Calculated properties

According to HSE06+D3(BJ), Ti3ZrS8 in R-3m, #166 (remark: without LO-TO splitting) has a highest phonon wavenumber at q = 0 (without LO–TO splitting) of 392 1/cm. According to DFT-LDA, Tl2PdO2 in Immm (remark: without LO-TO splitting) has a highest phonon wavenumber at q = 0 (without LO–TO splitting) of 480 1/cm. At the PET-OMat-S (machine-learned potential) level, NbZrHfSe6 in P3m1, #156 (remark: doubtful: it relaxed to a cell whose proportions differ from the given one's by over 8%; without LO-TO splitting) shows a highest phonon wavenumber at q = 0 (without LO–TO splitting) of 169 1/cm. According to MACE-MPA-0 (machine-learned potential), AgNi8 in I4/mmm, #139 (remark: without LO-TO splitting) has a highest phonon wavenumber at q = 0 (without LO–TO splitting) of 249 1/cm. According to PET-MAD-S 1.6 (machine-learned potential), Ga5N2PSb2 in R3m, #160 (remark: without LO-TO splitting) has a highest phonon wavenumber at q = 0 (without LO–TO splitting) of 631 1/cm. At the PET-OMat-S (machine-learned potential) level, PtLaO4 in P-1, #2 (remark: without LO-TO splitting) shows a highest phonon wavenumber at q = 0 (without LO–TO splitting) of 756 1/cm. According to r2SCAN+D3(BJ), trigonal Se in P3121 (+1.5% uniaxial strain along [11-20]) (remark: without LO-TO splitting) has a highest phonon wavenumber at q = 0 (without LO–TO splitting) of 236 1/cm. In experiments on unstrained Se (trigonal, P3121), the highest zone-centre phonon is 233 cm⁻¹ (vibrational spectroscopy). According to SevenNet-0 (machine-learned potential), CoFeAs in P-62m, #189 (remark: without LO-TO splitting) has a highest phonon wavenumber at q = 0 (without LO–TO splitting) of 250 1/cm.